LiZn2 [I41/amd] by r2SCAN => density 5.52 g/cm3, decomposition energy ΔE_d (compound minus competing phases) 47 meV per atom, atomization energy per atom 1.66 eV atom⁻¹, Fermi-level density of states 0.22 per eV per atom
cubic EuNbO3 by r2SCAN (remark: the magnetic order is undecided) => maximum on-site magnetic moment 6.84 Bohr magnetons, magnetization 1.23 T, absolute value of the spin polarization at E_F 11 %, energy gain of the FM state over the most stable alternative spin configuration 2 meV per magnetic atom
GaRhO3 [P63/mmc] by r2SCAN => density 6.98 g/cm3, decomposition energy ΔE_d (compound minus competing phases) 17 meV per atom, atomization energy per atom 4.83 eV atom⁻¹
barium azide [C2/m] by HSE06 (remark: without LO-TO splitting) => ω_max(Γ) 2220 cm⁻¹
LaRuGeH [P4/nmm] by PBEsol => room-temperature resistivity 50.0 micro-ohm cm
AsBr3Zn3 [Pm] by a fit to the RPA's screening (on r2SCAN's bands) => screening parameter μ 1.17 Å⁻¹
As2Au2CuK3 [C2/m], gap: HSE06, wavelength: 589, thickness: 500 by r2SCAN with independent particles and HSE06's gap, at long wavelengths => static refractive index in the independent-particle approximation 2.83, static birefringence Δn (IPA) 0.349
matlockite-type strontium fluorochloride [P4/nmm] by r2SCAN => cell volume per atom 19.8 Å3/atom; vs experiment: volume = 19.74 Å³/atom (diffraction)
AuRbTe2 [P4/mbm] by r2SCAN+rVV10 => density 6.38 g/cm3, decomposition energy ΔE_d (compound minus competing phases) -20 meV per atom, atomization energy per atom 2.98 eV atom⁻¹
Cl4Cs2Sn [Aea2] by r2SCAN+rVV10 => formation energy per atom -1.88 eV atom⁻¹
AuCl4I [C2/m] by rev-vdW-DF2 => net magnetization 0.00 Bohr magnetons per atom
BaSiF6 [R-3m] by r2SCAN+rVV10 => shear modulus of elasticity 31 GPa, Young's modulus E 81 GPa
Li2SnGe [P4/mmm] by r2SCAN => cell volume per atom 18.1 Å3/atom
rubidium hexafluoroarsenate [R-3] by r2SCAN => cell volume per atom 15.1 Å3/atom
NiAs-type titanium monotelluride [P63/mmc] by r2SCAN+rVV10 (remark: the magnetic order is undecided) => magnetization 0.02 T, absolute value of the spin polarization at E_F 5 %, energy gain of the FM state over the most stable alternative spin configuration 0.0 meV per magnetic atom
AgIr2S4 [Fd-3m], wavelength: 555, thickness: 200 by PBEsol => minimum ħω_p over polarizations 2.14 eV, ratio of the two largest principal plasma energies (smaller/larger) 1, energy width ΔE of the transparent range above the lowest plasmon resonance 0.00 eV, reflectivity R(λ = 555 nm) 33 %, LSPR quality factor −ε′/ε″ (λ = 555 nm) 0.00, L* 65
AgNa2Sb [Cmcm] by r2SCAN+rVV10 => four-phonon scattering fraction for heat-carrying modes at room temperature from the Boltzmann transport equation with r2SCAN 13 %, phonon thermal conductivity κ_ph in the direction where it is highest, from the Boltzmann equation with r2SCAN at room temperature 1.87 W m-1 K-1
Ba3Ir4 [R-3m] by r2SCAN => density 8.77 g/cm3, atomization energy per atom 5.19 eV atom⁻¹, Fermi-level density of states 0.58 per eV per atom
CaMg2O6Te [R3] by r2SCAN => cell volume per atom 11.4 Å3/atom
bismuth tantalate [C2/c] by HSE06 => calculated smallest direct gap 4.12 eV; vs experiment: BiTaO4 (P-1): band gap = 3.06 eV (powder, UV-vis diffuse reflectance)
strontium thiocyanate [C2/m] by HSE06 => calculated band-gap energy 4.46 eV
In2P2Sr [R-3m] by HSE06 => calculated smallest direct gap 0.85 eV
K3LuSi2O6(OH)2 [P-1] by PBEsol => density 3.82 g/cm3
BeCsNbO4 [F-43m] by r2SCAN+rVV10 => highest Γ-point phonon frequency without LO–TO splitting 984 cm⁻¹, phonon frequency ω of the strongest Raman-active mode with 120 < ω < 400 cm⁻¹ 327 cm⁻¹, Raman scattering efficiency of the strongest peak in the 120–400 cm⁻¹ range 116.4 10⁻⁹ per cm and steradian, total Raman scattering efficiency in the 120–400 cm⁻¹ range (excluding LO modes) 120.1 10⁻⁹ per cm and steradian, integrated intensity of the strongest Raman peak between 120 and 400 cm⁻¹ relative to the whole spectrum 44 %